Simulation summary

Formula & Space group & System & Method & Remark & Result & measured \\
\hline
Ba2UO4Se2 & C2/m & - & r2SCAN meta-GGA & - & ΔE$_f$ -2.71 eV atom⁻¹ & - \\
La3Ir2HgC2 & Pmmm & - & r2SCAN+rVV10 & - & current spin polarization P (majority minus minority) 0.0 %; square root of the Fermi-surface average of v_F² 6.42 10⁵ m/s; minimum directional plasma frequency 2.65 eV; bulk resistivity times mean free path, ρ$_{0λ}$ 17.3 10⁻¹⁶ Ω m²; minimum ρλ over the transport axes 11.2 10⁻¹⁶ Ω m²; ρ$_{0λ}$ along the worst transport axis 45.1 10⁻¹⁶ Ω m² & - \\
Cu2SnS3 & Cc & - & HSE06 hybrid DFT & - & theoretical minimum direct band gap 0.58 eV & - \\
K$_2$LaClF$_4$ & No. 123 & - & r2SCAN+rVV10 & - & crystal density 3.54 g/cm3; energy relative to competing phases 18 meV atom⁻¹; cohesive energy (E$_{coh}$) 4.97 eV atom⁻¹ & - \\
SrLaCd$_2$Ge$_2$ & No. 164 & - & GGA-PBEsol & - & square-wire resistivity ρ (w = 8 nm, T = 300 K) 113.8 μΩ·cm & - \\
In$_4$Sn & No. 166 & - & r2SCAN+rVV10, from the optical spectrum & - & Drude plasma frequency 8.60 eV & - \\
CaNiAl9 & P63/mmc & - & phonons alone in r2SCAN, at 300 K & - & r2SCAN electron mean free path at 300 K 11.0 nm & - \\
TlIn$_2$GaSe$_4$ & No. 23 & - & r2SCAN+rVV10 & - & magnetic moment 0.00 μB per atom & - \\
RbOH·H$_2$O & No. 8 & - & r2SCAN meta-GGA & without LO-TO splitting & highest Γ-point phonon frequency 3573 cm-1 & - \\
Y$_2$VO$_4$(PO$_4$) & No. 119 & - & r2SCAN meta-GGA & - & ΔE$_f$ -3.29 eV atom⁻¹ & - \\
Li$_{25}$Lu$_6$Ir$_5$ & No. 123 & wavelength: 633, thickness: 10 & r2SCAN, for the best-conducting or the mean polarisation & above a zero of ε1 at 4.15 eV that is too damped to count & lowest plasmon energy (best-conducting or mean polarization) 10.40 eV & - \\
Li$_3$MnOF$_3$ & No. 129 & - & harmonic phonons (r2SCAN+U, with PBEsol+U's Born charges) & - & lowest ω$_{opt}$(Γ) (r2SCAN+U, < 0 if imaginary) 77 cm-1; highest zone-centre mode frequency from r²SCAN+U, neglecting LO–TO splitting 666 cm-1; lowest vibrational frequency among modes that double the unit cell (r2SCAN with Hubbard U, negative for an unstable mode) 37 cm-1; r2SCAN+U most negative phonon frequency (0 if no imaginary modes) 0 cm-1; highest r2SCAN+U phonon frequency 701 cm-1; r²SCAN+U mean phonon frequency ⟨ω⟩ 292 cm-1 & - \\
NaLaO2 & I41/amd & - & r2SCAN+rVV10 & - & crystal density 4.96 g/cm3; energy relative to competing phases -63 meV atom⁻¹; cohesive energy (E$_{coh}$) 5.69 eV atom⁻¹ & - \\
BaCdBiP & No. 129 & - & r2SCAN+rVV10, for the best-conducting or the mean polarisation & - & lowest plasmon energy (best-conducting or mean polarization) 12.00 eV & - \\
ScZn$_3$ & No. 194 & - & r2SCAN+rVV10 & - & crystal density 6.31 g/cm3; energy relative to competing phases 29 meV atom⁻¹; cohesive energy (E$_{coh}$) 2.65 eV atom⁻¹; total DOS at the Fermi energy 0.41 per eV per atom & - \\
rubidium niobate (RbNbO$_3$) & No. 160 & - & r2SCAN meta-GGA & - & magnetic moment 0.00 μB per atom & - \\
Mn2SeS & Pmmn & - & r2SCAN meta-GGA & - & crystal density 5.00 g/cm3; energy relative to competing phases 30 meV atom⁻¹; cohesive energy (E$_{coh}$) 3.99 eV atom⁻¹ & - \\
thorium monotelluride (ThTe) & No. 187 & - & r2SCAN meta-GGA & - & volume 31.9 Å3/atom & ThTe (Pm-3m): volume 28.27 Å³/atom (diffraction) \\
NaCuAs & P63/mmc & wavelength: 1550, thickness: 10 & PBE, from the optical spectrum & - & Drude plasma frequency 4.76 eV & - \\
Dy$_2$ZrS$_4$ & No. 65 & wavelength: 555, thickness: 200 & PBEsol, from the optical spectrum & - & Drude plasma frequency 4.03 eV & - \\
Li$_2$CdSe$_2$ & No. 160 & - & r2SCAN meta-GGA & - & crystal density 4.14 g/cm3; energy relative to competing phases 22 meV atom⁻¹; cohesive energy (E$_{coh}$) 3.00 eV atom⁻¹ & - \\
2H-lead iodide & - & - & PBEsol, with the gap widened to HSE06's & - & high-frequency dielectric constant with the band gap corrected to the HSE06 value 5.6; ε$_{static}$ (E$_g$ widened to the HSE06 value) 18.5 & - \\
NiPdZn$_2$ & No. 123 & - & r2SCAN meta-GGA & - & electrical resistivity due to phonon scattering at 300 K along the least resistive direction 2.78 μΩ·cm; ρ$_{max}$/ρ$_{min}$ over crystal directions 2.00; phonon-limited resistivity at 77 K from the Ziman formula (r2SCAN) 0.72 μΩ·cm; phonon-limited temperature coefficient of resistivity α (r2SCAN, 300 K) 0.36 % per K; τ$_{Drude}$ (300 K, r2SCAN) 26.5 fs; unscreened plasma frequency ω$_p$ from the r²SCAN functional 6.66 eV & - \\
Ag2PdI6 & C2/m, monoclinic & - & r2SCAN+rVV10 & - & lowest optical phonon frequency at Γ 12 cm-1; ω$_{max}$(Γ) with LO–TO splitting 199 cm-1 & - \\
Na$_2$AlBS$_4$ & No. 13 & - & r2SCAN+rVV10 & - & ΔE$_f$ -1.15 eV atom⁻¹ & - \\
indium selenide chloride (InSeCl) & No. 59 & - & HSE06+D3 & - & magnetic moment 0.00 μB per atom & - \\
CdAsS$_3$ & No. 12 & - & r2SCAN+rVV10 & - & static dielectric constant κ 10.9 & - \\
Tl2ZnBr4 & Pnma & - & r2SCAN meta-GGA & - & optical dielectric constant 4.12 & - \\
spinel CuTi2S4 & Fd-3m & - & GGA-PBEsol & - & mean linear thermal expansion coefficient at 300 K (full QHA, PBEsol) 9.5 10⁻⁶/K; magnitude ratio of negative to positive mode contributions to the CTE at 300 K (PBEsol) 2 % & - \\
TlBiF$_6$ & No. 148 & - & r2SCAN+rVV10 & - & crystal density 6.96 g/cm3; energy relative to competing phases 245 meV atom⁻¹; cohesive energy (E$_{coh}$) 3.40 eV atom⁻¹ & - \\
PtHg & No. 123 & - & r2SCAN meta-GGA & - & volume 17.6 Å3/atom & volume 16.88 Å³/atom (diffraction) \\
KCu$_2$NbS$_4$ & No. 3 & - & r2SCAN+rVV10 & - & volume 24.4 Å3/atom & - \\